Calculated properties

1. orthorhombic CoRhAs (Pnma): PBE V/N 13.2 Å^3/atom; vs experimental value: volume 12.99 Å³/atom (diffraction)
2. orthorhombic LiInGeO4 (Pnma): r2SCAN V/N 11.7 Å^3/atom
3. orthorhombic Na2(OH)I (Cmcm): PBE V/N 32.1 Å^3/atom
4. triclinic Fe3(HPO4)2(OH)5·2H2O (P1): r2SCAN+U+rVV10 V/N 8.5 Å^3/atom
5. rhombohedral HgCrF6 (R-3): r2SCAN+rVV10 V/N 12.9 Å^3/atom; vs experimental value: volume 13.54 Å³/atom (diffraction)
6. monoclinic Na5Fe3O8 (C2/m): r2SCAN+U V/N 10.7 Å^3/atom
7. rhombohedral K2Ca3O4 (R-3m): r2SCAN+rVV10 V/N 18.7 Å^3/atom
8. monoclinic Re2Ni2Ir (P2_1/m): r2SCAN V/N 12.9 Å^3/atom